When the (10-10) surface of wurtzite CuCl (space group P63mc) (13.3 Å film) is calculated with MACE-MPA-0 (machine-learned potential), the surface energy is -0.10 J m⁻². When a (11-20)-oriented surface of rhombohedral GeSb2Se4 (space group R-3m) (d_slab = 7.6 Å) is calculated with DFT (r2SCAN), the electron affinity χ is 4.14 eV. We ran HSE06@PBE on a (11-20)-oriented surface of trigonal Al3SbAs2 (space group P3m1) (d_slab = 4.2 Å) and found that its calculated direct band gap is 2.548 eV. When the (010) surface of orthorhombic NiGe (space group Pnma) (5.1 Å film) is calculated with DFT (PBEsol), the E_vac − EF is 4.56 eV. We ran DFT (PBEsol) on monoclinic ordered Al0.2Ga0.8As0.2Sb0.8 (space group Cm) and found that its ΔHf is -0.14 eV per atom. We ran DFT (PBEsol) on substitutional Si on the Ga site (Si_Ga) in tetragonal ordered In0.5Ga0.5Se (space group P4/mmm) (Si doping level: 12.5%) and found that its density of electronic states g(E) within roughly 0.4 eV on either side of the Fermi level is 0.367 states/eV per atom. When a sheet of BiSbSTe2 (space group R3m) (2 layers) is calculated with hybrid DFT (HSE06), the calculated direct band gap is 0.810 eV. When a sheet of rhombohedral Tl2O (dithallium oxide) (space group R-3m) (3-layer-thick film) is calculated with r²SCAN+D3(BJ), the electron affinity χ is 3.88 eV. We ran optB88-vdW on the (110) surface of NbRh (space group P4/mmm) (8.0 Å film) and found that its E_vac − EF is 4.58 eV. When a neutral Sn-on-Ge antisite defect (Sn_Ge) (site 4 of 4) in monoclinic ordered Sn0.2Ge0.8S0.2Te0.8 (space group Cm) (30-atom cell, chemical potentials of the pure elements) is calculated with r²SCAN+rVV10, the E_form is -0.33 eV. When a (010)-oriented surface of C54 titanium disilicide (space group Fddd) (d_slab = 6.1 Å) is calculated with DFT (PBEsol), the E_vac − EF is 4.74 eV. When TiSi2 (Fddd) is measured, the work function is 3.95 eV. We ran DFT (PBE) on orthorhombic CdScInSe4 (space group P222) and found that its direction-averaged hole mass mh (harmonic mean) is 1.282 m0, its G_Hill is 11.16 GPa, its Young's modulus (Voigt–Reuss–Hill average) is 29.36 GPa, its highest Γ-point phonon frequency of the simulation cell is 269.3 cm⁻¹, its mixing enthalpy with respect to P-42m CdIn2Se4 and P-42m CdSc2Se4 is 12.97 meV/atom and its polycrystalline Poisson's ratio ν (Hill average) is 0.316. When a (010) film of ZrO2 (zirconium(IV) oxide) (around 8 angstroms thick, outermost zirconium swapped out for tin) is calculated with revPBE, the ionisation energy is 5.71 eV. We ran DFT (PBEsol) on a (110)-oriented surface of cubic ordered Sn0.5Ge0.5 (space group F-43m) (H-terminated 6.5 Å slab) and found that its electron affinity χ is 3.67 eV. When WVS4 (space group Pmmn) is calculated with optB88-vdW, the cell volume per atom is 17.9 A^3/atom. When V substituting for Ti in TiSnO4 (space group Cmmm) (1 in 4) is calculated with DFT (PBEsol), the substitutional energy is 2.41 eV. When substitutional Sb on the Pb site (Sb_Pb) in tetragonal ordered PbHf0.5Ti0.5O3 (space group P4mm) (substitution level 1/8) is calculated with r²SCAN+rVV10 (remark: doubtful: it includes the strain energy of another functional's geometry), the substitutional energy is 2.12 eV. When a neutral O vacancy in H2NiO2 (space group P-3m1) (under +0.75% of biaxial strain in the (0001) plane, 45-atom cell, from the pure elements) is calculated with rev-vdW-DF2, the E_form is 3.40 eV. We ran DFT (PBE) on orthorhombic HfIrSi2 (space group Pmn2_1) and found that its density of electronic states g(E) within roughly 0.4 eV on either side of the Fermi level is 0.391 states/eV per atom. We ran DFT (PBE) on S substituting for I (site 2 of 2) in Cs2SnBr3I3 (space group Fmm2) (8.33% S) and found that its calculated max. energy gap near EF is 0.700 eV and its calculated HOMO-LUMO energy gap ΔEHL is 0.000 eV. In experiments on undoped Cs2SnBr3I3 (cubic, Fm-3m), the band gap is 1.43 eV. We ran DFT (PBE) on cubic ordered AgBr0.25Cl0.75 (space group Pm-3m) and found that its Debye temperature from elastic constants is 136.2 K. We ran DFT (PBEsol) on Te substituting for Cl in a sheet of PbCl2 (7.14% Te) and found that its thickness t measured between outermost atomic centres is 3.345 Å, its average bond length at the dopant site (3 nearest neighbors) is 3.106 Å and its per-atom area change ΔA/A0 is -0.317 %. We ran MACE-MPA-0 (machine-learned potential) on CrSi2-type tantalum digermanide and found that its cell volume per atom is 16.2 A^3/atom. In the lab, it shows a volume of 15.79 Å³/atom (diffraction). When orthorhombic Ge3Si2C (space group Imm2) is calculated with PBE+D3, the ΔHf is 0.35 eV per atom. We ran DFT (PBEsol) on the (0001) surface of InCu3O2 (space group R-3m) (6.5 Å film) and found that its electron affinity χ is 3.91 eV. When SiGeN2O (space group Cc) is calculated with DFT (PBE), the mean Ge–neighbor distance (4 nearest neighbors) is 1.829 Å and the mean Si–neighbor distance (4 nearest neighbors) is 1.716 Å. We ran DFT (PBE) on a (110)-oriented surface of tetragonal NbAs (niobium monoarsenide) (space group I4_1md) (d_slab = 7.3 Å) and found that its E_vac − EF is 4.01 eV. When monoclinic ScTaO4 (scandium orthotantalate) (space group C2/c) is calculated with DFT (r2SCAN), the ΔHf is -3.43 eV per atom. We ran PET-OMAD-S (machine-learned potential) on a neutral H interstitial (H_i) in fcc titanium (27-atom cell, chemical potentials of the pure elements) and found that its E_form is -0.81 eV. When In2SiGeO7 (space group Cm) is calculated with MACE-MPA-0 (machine-learned potential), the bulk modulus B0 is 129 GPa. When trigonal CdMnTe2 (space group P3m1) is calculated with DFT (PBE) (remark: not the ground state; doubtful: it includes the strain energy of another functional's geometry), the ΔHf is -0.23 eV per atom. When a neutral missing O atom (v_O) (4-fold site) in monoclinic hafnium(IV) oxide (supercell size: 24 atoms) is calculated with HSE06@PBE, the calculated max. energy gap near EF is 3.061 eV and the calculated HOMO-LUMO energy gap ΔEHL is 2.317 eV. In experiments on undoped HfO2 (P21/c), the band gap is 5.9 eV.